Computed values

- wurtzite gallium arsenide (P6$_3$mc): PW91 (remark: without LO-TO splitting) highest phonon wavenumber at q = 0 (without LO–TO splitting) 258 cm^-1 [observed: GaAs (P63mc): highest zone-centre phonon = 267 cm⁻¹ (nanostructure, Raman scattering at room temperature)]
- Co$_2$FeIn (P4/mmm): DFT-r2SCAN (remark: doubtful) density of states within about 0.2 eV of the Fermi energy 0.410 states/eV per atom, spin polarization around the Fermi energy -15.54 %